- cubic Laves phase LaIr2: HSEsol mean atomic volume 18.4 Å³/atom [measured: volume = 18.92 Å³/atom (diffraction)]